compound; symmetry; case; method; remark; result; experimental value
NiSrBaAsO6; F-43m, No. 216; -; PET-MAD-S 1.6 (machine-learned potential); -; mean atomic volume 11.6 Å³ per atom; -
Hf2CoNi3Si4; C222; -1.5% biaxial strain in the (001) plane; PBE; -; theoretical bandgap energy 0.00 eV; -
copper gallium aluminum telluride (Cu2GaAlTe4); I-4, No. 82; -; PBE+D3(BJ); -; theoretical direct band gap 0.397 eV; Cu2GaAlTe4 (alloy, I-42d): band gap = 1.42 eV (nanostructure)
zinc-blende ZnSe; -; -; GW (G0W0 from PBE); -; theoretical direct band gap 2.350 eV; band gap = 2.58 eV (298 K, direct)
NiBrI; R3m, No. 160; -2% (0001) biaxial strain; rev-vdW-DF2; -; mean atomic volume 24.8 Å³ per atom; -
Zn3Si2GeN6; P31m, No. 157; under uniaxial strain of +1.6% in the [11-20] direction; PET-OMat-S (machine-learned potential); -; mean atomic volume 11.3 Å³ per atom; -
omeiite (OsAs2); -; -; PBEsol; -; "crystal density 11.16 g cm⁻³; average nearest-neighbour interatomic distance 2.442 Å; lattice constant a 5.428 Å; lattice parameter b 6.195 Å; lattice parameter c 3.010 Å; mean Os-site bond distance (CN = 6) 2.470 Å"; density = 11.21 g/cm³ (omeiite), a = 5.406, b = 6.175, c = 2.994 Å (298 K, diffraction, on the paper's own axes)
ruthenium niobium oxide (RuNbO4); Cmmm, No. 65; -; MACE-MPA-0 (machine-learned potential); -; mean atomic volume 11.7 Å³ per atom; -
B11 AgZr; P4/nmm, No. 129; -; r2SCAN; -; "average DOS within approximately ±0.2 eV of the Fermi level 0.543 states/eV per atom; mean carrier speed at the Fermi energy 4.845 10⁵ m/s"; -
BiSbSe3; R3m; -; r²SCAN+D3(BJ); -; mean atomic volume 28.0 Å³ per atom; -
CdMnTe2; P3m1; at 1.5 GPa; PBEsol0; -; highest spin moment of any atom 4.468 μB; -
copper mercury bromide (Cu2HgBr4); I-42m, No. 121; -; GFN1-xTB (tight binding); -; lowest optical-branch frequency at the BZ center (negative for an imaginary mode) 51.43 cm^-1; -
weberite-type TaY3O7; C2221, No. 20; +2% [010] uniaxial strain, lateral dimensions fixed; PBEsol; -; "average nearest-neighbour interatomic distance 2.097 Å; smallest first-neighbour distance of tantalum 1.933 Å; longest Ta–neighbour distance in the first coordination sphere 2.036 Å"; -
Y2Se2HI; Pmm2, No. 25; -; PBE+D3(BJ); doubtful: the gap is so narrow that the bands may be inverted; me* 0.35 m_0; -
PHF2; P212121, No. 19; +2% (001) biaxial strain; PBE0@PBE; -; theoretical bandgap energy 5.10 eV; -
CdSiN2; R3m, No. 160; -; PBEsol; -; lowest optical-branch frequency at the BZ center (negative for an imaginary mode) 114.9 cm^-1; -